Calculated properties

Formula	Space group	System	Theory	Cell volume per atom [Å³ per atom]	measured
PbBr2 (plumbous bromide)	Cmce	+1% biaxial strain in the (001) plane	DFT (LDA)	33	unstrained PbBr2 (Pnma): volume 30.32 Å³/atom (diffraction)
CaCN2 (calcium carbodiimide)	R-3m	+1% biaxial strain in the (0001) plane	DFT-PBE	15	unstrained CaCN2 (R-3m): volume 14.54 Å³/atom (diffraction)
Hf2NbTiO8	P-42m	+0.75% biaxial strain in the (001) plane	SevenNet-0 (machine-learned potential)	11	-
VAsO5	Pmn21	-1.5% biaxial strain in the (001) plane	PBE+D3(BJ)	13	unstrained VAsO5 (P21/c): volume 11.92 Å³/atom (298 K, diffraction)